Simulation summary

LaTh₂Mn₃C₆ [Amm2], u: 5.7, j: 0.67, double counting: fixed, bands: r2scan, kelvin: 600
functional: r²SCAN+DMFT at 600 K with U = 5.7 eV, J = 0.67 eV and a fixed double counting, paramagnetic
paramagnet's gap by DMFT: 0.0 eV
paramagnet's largest lasting local moment along one axis by DMFT: 0.92 μB
largest instantaneous local moment along one axis by DMFT: 2.09 μB

Zn₂AsN₃ [Imm2]
functional: AFQMC on cohesion (against r²SCAN)
correction by AFQMC to the cohesive energy: 0.06 eV per atom

MnScThO5 [Pc]
functional: r²SCAN+U
calculated least direct gap: 1.49 eV

Co₂IrO₄ [Pbca]
functional: r²SCAN+U
volume: 11 Å³ per atom

LaNbO [Pmmn]
functional: r²SCAN
net moment: 0.0 μB per atom

CuMnSBr [Pmn21]
functional: r²SCAN+U+rVV10
calculated least direct gap: 1.93 eV

Cu3Ni2Al3S8 [P1]
functional: r²SCAN
shear modulus: 33 GPa
Young's modulus: 87 GPa

MoCo₃Ni₃ [P2₁/m]
functional: r²SCAN
calculated band gap: 0.0 eV

CoRh₂ [Pnma]
functional: r²SCAN
net moment: 1.1 μB per atom

Sr2Ca3O5 [R-3m]
functional: r²SCAN
calculated band gap: 3.9 eV

gallium oxide [Cmc2₁]
functional: r²SCAN
volume: 14 Å³ per atom
expt.: Ga2O3 (C2/m): volume = 10.44 Å³/atom (273 K, diffraction)

Sr₈Ru₄WTeO₂₄ [P2/m]
functional: r²SCAN
calculated band gap: 1.4 eV